## NbSeSBr2 in C2/m
PBE results
calculated largest Eg near the Fermi energy: 0.871 eV
calculated occupied-unoccupied gap: 0.871 eV

## titanium(IV) oxide in P6_422, hexagonal, neutral Ti-site vacancy, O-rich limit, 27-atom supercell
SevenNet-0 (machine-learned potential) results
E_form: 4.43 eV

## α-cristobalite silicon(IV) oxide in P4_12_12, tetragonal, (001)-oriented surface, d_slab = 7.0 Å
PW91 results
E_vac − E_VBM: 8.13 eV
lab value: SiO2 (amorphous): ionisation energy = 9.4 eV

## WGeSi in I4mm, tetragonal, (110)-oriented surface, d_slab = 13.9 Å
optB86b-vdW results
DOS near EF (about ±0.2 eV): 0.579 states/eV per atom

## chalcopyrite ZnSnP2 in I-42d, (110) surface, 7.9 Å film
PBE results
E_vac − E_VBM: 5.10 eV
lab value: ZnSnP2 (I-42d): ionisation energy = 5.2 eV

## WMoSe4 in P-6m2, hexagonal, neutral Se-site vacancy (next to 3 Mo), biaxially strained by -1.6% in the (0001) plane, supercell of 24 atoms, pure-element chemical potentials
MACE-MPA-0+D3(BJ) (machine-learned potential) results
E_form: 2.73 eV

## Si2P2O in Cmc2_1, orthorhombic, neutral P-site vacancy, 30-atom cell, μi = μi(pure element)
MACE-MPA-0 (machine-learned potential) results
E_form: 2.07 eV

## D8₈ Mn5Si3
MS2 results
DOS near EF (about ±0.4 eV): 0.536 states/eV per atom
spin polarization around the Fermi energy: -11.32 %
maximum atom-resolved spin moment: 3.108 Bohr magnetons
lab value: ordered moment = 2.3 μB (for Mn, the largest of the sites' moments)

## SnPtSe4 in C2/m, monoclinic, 2D sheet, 2-layer-thick film
LDA results
electron affinity χ: 4.88 eV

## AlB2-type lutetium diboride in P6/mmm, hexagonal, (11-20)-oriented surface, d_slab = 11.3 Å
r2SCAN results
remark: doubtful
DOS near EF (about ±0.2 eV): 0.311 states/eV per atom

## MgTiNi2Bi2 in R3m, rhombohedral
MACE-MPA-0 (machine-learned potential) results
ΔEf: -0.24 eV atom⁻¹

## tetragonal hafnium dioxide, (100)-oriented surface, d_slab = 21.6 Å
rev-vdW-DF2 results
remark: doubtful: it includes the strain energy of another functional's geometry
surface energy: 1.42 J/m2

## WSSe in P-3m1, sheet, 2 layers
PBE+D3(BJ) results
cleavage energy Ecl: 0.62 J/m2

## Lu2Sc3N5 in Immm, orthorhombic
PET-OMAD-S+D3(BJ) (machine-learned potential) results
Hill shear modulus: 165.2 GPa
VRH Young's modulus: 389.1 GPa

## HfTiV2O8 in Cmm2, neutral V vacancy (site 2 of 2), 24-atom cell
PBEsol results
DOS near EF (about ±0.4 eV): 0.146 states/eV per atom
spin polarization around the Fermi energy: -26.18 %
maximum atom-resolved spin moment: 0.295 Bohr magnetons

## TaSiC2 in R3m, rhombohedral, (11-20)-oriented surface, d_slab = 8.0 Å
PBEsol results
DOS near EF (about ±0.2 eV): 0.233 states/eV per atom

## TiNbCN in R3m, rhombohedral, (11-20)-oriented surface, d_slab = 9.2 Å
PBE results
workfunction: 3.58 eV

## Cd2SeS in P-4m2, tetragonal
WC results
ω_max(Γ) of the simulation cell: 287.0 cm^-1

## Y2Sc3N5 in I4/mmm, tetragonal, (110)-oriented surface, d_slab = 7.0 Å
PBEsol results
surface energy: 1.11 J/m2

## Ba2WTeO8 in I-4, tetragonal
TPSS results
remark: doubtful: it includes the strain energy of another functional's geometry
enthalpy of mixing ΔH_mix from the I41/a end members BaWO4 and BaTeO4: 0.388 meV atom⁻¹

## Ga2SbBi in R3m, rhombohedral
r2SCAN results
DOS near EF (about ±0.4 eV): 0.047 states/eV per atom

## Ga2AlP2Sb, (11-20) film, about 8 Å thick (on the ordered crystal's own axes), with Bi for the outermost Sb
PBEsol results
electron affinity χ: 4.02 eV

## Cr2F5 in C2/c, Mo substituting for Cr (6-fold site), 1 in 8
LDA results
substitution energy E_sub: 2.01 eV

## cubic palladium diselenide
PBE results
DOS near EF (about ±0.4 eV): 0.591 states/eV per atom

## Ta4SeS, P atom occupying a S lattice site in a sheet, 1 of 4 replaced
PW91 results
remark: doubtful
workfunction: 3.75 eV

## Pt2AuAg in P2/m, Ga substituting for Au, 12.5% Ga
PBEsol results
unit-cell parameter a: 4.845 Å
cell length b: 2.788 Å
length of lattice vector c: 4.925 Å
average distance from the dopant site to its 12 nearest neighbors: 2.776 Å
change in average atomic volume: -0.506 %

## RhIrO4 in Cmmm, orthorhombic, (100)-oriented surface, d_slab = 6.4 Å
PBE results
surface energy: 1.51 J/m2

## BaZnOSe in Pm, monoclinic
LDA results
remark: doubtful: it includes the strain energy of another functional's geometry
ΔEf: -1.76 eV atom⁻¹

## Nb2WVO8 in Cmm2, orthorhombic, (010)-oriented surface, d_slab = 6.8 Å
HSE03 results
remark: not the ground state
net spin moment: 0.25 μB/atom

## zinc-blende GaN in F-43m, (110) surface, 9.5 Å film
PBEsol+D3(BJ) results
electron affinity χ: 4.19 eV
lab value: GaN (P63mc): electron affinity = 4.1 eV (n-type)

## SiSn in Cm
r2SCAN results
ΔEf: 0.14 eV atom⁻¹

## Si2CGe in I-42d, tetragonal, (110)-oriented surface, d_slab = 8.8 Å
r2SCAN results
mean NN distance: 1.992 Å
film thickness t from the outermost nuclear positions: 7.946 Å
closest atom–atom distance: 1.793 Å